Calculations on MoVHfC<sub>2</sub> (space group R3m) with PET-OMat-S (machine-learned potential) yield a cell volume per atom of 12.1 Å³ per atom. With PET-MAD-S 1.6 (machine-learned potential), we obtain for antifluorite potassium sulphide a cell volume per atom of 33.6 Å³ per atom. In the lab, K2S (Fm-3m) shows a volume of 33.65 Å³/atom (diffraction). Calculations on CaAl2Ga2 (space group P-3m1) with AM05 yield a cell volume per atom of 22.0 Å³ per atom. As measured, CaAl2Ga2 (I4/mmm) has a volume of 20.16 Å³/atom (diffraction). With GGA-PBE, we obtain for LuCsS<sub>2</sub> (space group R-3m) a cell volume per atom of 28.3 Å³ per atom. With vdW-DF-C09, we obtain for TlBiSe<sub>2</sub> (thallium bismuth selenide) (space group R-3m) a cell volume per atom of 29.4 Å³ per atom. With PET-OMAD-S (machine-learned potential), we obtain for HfSn3O8 (space group Immm) a cell volume per atom of 12.3 Å³ per atom. With DFT-LDA, we obtain for hexagonal cadmium sulphide a cell volume per atom of 24.0 Å³ per atom. Measurements on CdS (P63mc) find a volume of 25.12 Å³/atom (diffraction). Calculations on Ga3P2As (space group I-4m2) with PET-OMAD-S (machine-learned potential) yield a cell volume per atom of 20.9 Å³ per atom. Calculations on SiGe (space group P-3m1) with GGA-PBEsol yield a cell volume per atom of 21.3 Å³ per atom. Calculations on hcp Mg (space group P63/mmc) with SevenNet-l3i5 (machine-learned potential) yield a cell volume per atom of 22.9 Å³ per atom. Measurements on it find a volume of 23.79 Å³/atom (diffraction). With EAM (force field), we obtain for Al (aluminum) (at 20 GPa) a cell volume per atom of 13.9 Å³ per atom. Experiment gives Al (Fm-3m) at ambient pressure a volume of 16.60 Å³/atom (diffraction). With r²SCAN, we obtain for W (tungsten) (-2% biaxial strain in the (111) plane) a cell volume per atom of 15.6 Å³ per atom. Measurements on unstrained W (Im-3m) find a volume of 15.85 Å³/atom (diffraction). With GGA-PBEsol, we obtain for Ga<sub>2</sub>CoRu (space group P4/mmm) a cell volume per atom of 12.5 Å³ per atom. With r²SCAN, we obtain for hcp Cd (space group P63/mmc) (+1.6% uniaxial strain along [0001]) a cell volume per atom of 22.3 Å³ per atom. When unstrained Cd (P63/mmc) is measured, the volume is 21.59 Å³/atom (diffraction). Calculations on B2 ZrRu (space group Pm-3m) (at 6 GPa) with r²SCAN yield a cell volume per atom of 16.8 Å³ per atom. As measured, ZrRu (Pm-3m) at ambient pressure has a volume of 17.21 Å³/atom (diffraction). With PBE+D4, we obtain for wurtzite InN (space group P63mc) (-1% uniaxial strain along [0001]) a cell volume per atom of 15.6 Å³ per atom. In the lab, unstrained InN (P63mc) shows a volume of 15.39 Å³/atom (diffraction).